{"compound": "HgLiSb2Sn", "space_group": "P-4m2", "method": "SCAN", "density of electronic states g(E) within roughly 0.2 eV on either side of the Fermi level [states/eV per atom]": 0.306}
{"compound": "CsAuBr2Cl", "space_group": "Cm", "system": "at 2 GPa", "method": "SevenNet-l3i5 (machine-learned potential)", "remark": "doubtful", "mean atomic volume [Å3/atom]": 31.5}
{"compound": "C2NbTi", "space_group": "P4/mmm", "method": "PBEsol", "compression modulus [GPa]": 296}
{"compound": "rhombohedral graphite (C)", "space_group": "R-3m", "system": "started as C2/m", "experiment": "volume = 8.74 Å³/atom (diffraction)", "method": "LDA", "mean atomic volume [Å3/atom]": 8.4}
{"compound": "Ag2PbPBr", "space_group": "Cmmm", "method": "PBE", "E_form [eV atom⁻¹]": 0.06}
{"compound": "SiGe", "space_group": "P63/mmc", "method": "LAK", "density of electronic states g(E) within roughly 0.2 eV on either side of the Fermi level [states/eV per atom]": 0.321, "⟨vF⟩ [10⁵ m/s]": 12.23}
{"compound": "ClCs2F", "space_group": "R-3m", "method": "PBE", "CBM effective mass [mₑ]": 0.43}
{"compound": "SnGeO4", "space_group": "Pmn21", "method": "rigid-ion Morse (force field)", "mean atomic volume [Å3/atom]": 10.6}
{"compound": "BiLa2", "space_group": "I4/mmm", "system": "+2.25% isotropic strain within the (001) plane", "method": "PBE", "computed electronic band gap [eV]": 0.00}
{"compound": "In2BAs3", "space_group": "P3m1", "system": "+1% biaxial strain in the (0001) plane", "method": "PBE", "density of electronic states g(E) within roughly 0.2 eV on either side of the Fermi level [states/eV per atom]": 0.070, "total energy per atom referenced to zero strain [meV/atom]": 1.522, "average in-plane stress (tensile positive) [GPa]": 1.034}
{"compound": "KLaO6Sn2", "space_group": "P4/mmm", "system": "+1.6% isotropic strain within the (001) plane", "method": "r2SCAN", "lattice constant a [Å]": 4.120, "lattice constant c [Å]": 8.092, "mass per unit volume [g/cm3]": 6.184, "mean nearest-neighbor separation [Å]": 2.198, "minimum distance from Sn to its nearest neighbors [Å]": 1.998, "first-shell Sn bond distance (max.) [Å]": 2.079}
{"compound": "C2Ge3S2", "space_group": "P3", "method": "LDA", "density of electronic states g(E) within roughly 0.4 eV on either side of the Fermi level [states/eV per atom]": 0.176}
{"compound": "As", "space_group": "Cmce", "system": "+1.5% uniaxial strain along [001]", "method": "r2SCAN", "density of electronic states g(E) within roughly 0.2 eV on either side of the Fermi level [states/eV per atom]": 0.046}
{"compound": "Ge7Ni7PtSi", "space_group": "Cm", "method": "LDA", "remark": "doubtful: it includes the strain energy of another functional's geometry", "E_form [eV atom⁻¹]": -0.41}
{"compound": "L12 InLa3", "system": "-1% isotropic strain within the (110) plane", "experiment": "unstrained InLa3 (Pm-3m): volume = 32.88 Å³/atom (diffraction)", "method": "PBE", "mean atomic volume [Å3/atom]": 32.3}
{"compound": "chalcopyrite MgN2Si", "experiment": "MgN2Si (Pna21): Poisson's ratio = 0.246 (powder), longitudinal speed of sound = 10.33 km/s (polycrystal), transverse speed of sound = 5.99 km/s (polycrystal), Debye temperature = 900 K (polycrystal, from elastic constants)", "method": "PBEsol", "elastic modulus C33 [GPa]": 195.1, "elastic modulus C44 [GPa]": 169.3, "polycrystalline Poisson's ratio ν (Hill average)": 0.273, "vL (polycrystal) [km s⁻¹]": 9.913, "isotropic aggregate VS [km s⁻¹]": 5.541, "Debye temperature (elastic) [K]": 835.7}
{"compound": "FeNO2Sr", "space_group": "P4/mmm", "method": "PBEsol", "density of electronic states g(E) within roughly 0.2 eV on either side of the Fermi level [states/eV per atom]": 0.438, "spin polarization ratio near the Fermi energy [%]": -8.50, "largest atomic spin magnetic moment [Bohr magnetons]": 2.060}
{"compound": "ordered W0.5Mo0.5S0.75Te1.25", "space_group": "Pm", "system": "uniaxially strained by -0.75% along [100]", "method": "r²SCAN+D3(BJ)", "harmonic average of the effective mass of holes over crystal directions [mₑ]": 1.941, "total energy per atom referenced to zero strain [meV/atom]": 0.657, "applied uniaxial stress (σ > 0 for tension) [GPa]": -1.149}
{"compound": "Cs2SnI6", "space_group": "Fm-3m", "system": "-0.75% biaxial strain in the (001) plane", "method": "PBEsol", "remark": "without LO-TO splitting", "highest-frequency Γ mode without LO–TO splitting [cm⁻¹]": 158}
{"compound": "SnSSe", "space_group": "Cm", "system": "-1.2% biaxial strain in the (100) plane", "method": "PBE+D3(BJ)", "lattice constant a [Å]": 13.71, "b-axis lattice constant [Å]": 3.713, "lattice constant c [Å]": 8.650, "mass per unit volume [g/cm3]": 5.335, "mean nearest-neighbor separation [Å]": 2.622, "minimum distance from Sn to its nearest neighbors [Å]": 2.570}
{"compound": "HfO2", "space_group": "P42/nmc", "experiment": "HfO2 (phase not stated): formation enthalpy = -1140 kJ/mol (293 K)", "method": "LDA", "remark": "doubtful: it includes the strain energy of another functional's geometry", "E_form [eV atom⁻¹]": -3.97}
{"compound": "C3HfTa2", "space_group": "C2/m", "method": "PET-OMat-S (machine-learned potential)", "mean atomic volume [Å3/atom]": 11.6}
{"compound": "GeTe", "space_group": "F-43m", "method": "rVV10", "density of electronic states g(E) within roughly 0.2 eV on either side of the Fermi level [states/eV per atom]": 0.219, "⟨vF⟩ [10⁵ m/s]": 3.596, "relative energy (rocksalt phase = 0) [meV/atom]": 254.2}
{"compound": "BInP2", "space_group": "P-4m2", "method": "LDA", "compression modulus [GPa]": 105}